VFeNi4 [Cmmm] / GGA-PBEsol (remark: doubtful) / incompressibility: 223 GPa
Ni3PdFe3Mn [#44] / MACE-MPA-0 (machine-learned potential) / incompressibility: 154 GPa
Pd6ScTe [#123] / GGA-PBEsol / incompressibility: 166 GPa
Co7Ga [I4/mmm] / GGA-PBEsol / incompressibility: 231 GPa
HfTiO4 [Cmmm] / HSE / incompressibility: 240 GPa [experimental value: HfTiO4 (columbite-type (alpha-PbO2), disordered cations, Pbcn): bulk modulus 147 GPa (ceramic, 300 K, high-pressure x-ray diffraction)]
SnInCo [#216] / GGA-PBEsol / incompressibility: 107 GPa
NiAs-type titanium monosulphide / GGA-PBEsol / incompressibility: 155 GPa
La2Au6Tl [P-3m1], on the lattice of La2Au6Al / GGA-PBEsol / incompressibility: 133 GPa
Gd2S3-type scandium sesquioxide / GGA-PBEsol / incompressibility: 187 GPa [experimental value: Sc2O3 (Ia-3): bulk modulus 198 GPa (single crystal, equation of state)]
PbHg3S4 [P-43m] / DFT-LDA / incompressibility: 62 GPa
Al2CuPd6 [#69] / MACE-MPA-0 (machine-learned potential) / incompressibility: 149 GPa
Ag2InGaTe4 [I-42m] / GGA-PBEsol / incompressibility: 47 GPa
SnAlSb [#164] / MACE-MPA-0 (machine-learned potential) / incompressibility: 44 GPa
Rb2O (rubidium(I) oxide) [#166] / GGA-PBEsol / incompressibility: 5 GPa
Ba4Pd [Pm-3m] / DFT-LDA / incompressibility: 20 GPa
Ni2MgB2 [#139] / HSE12s / incompressibility: 195 GPa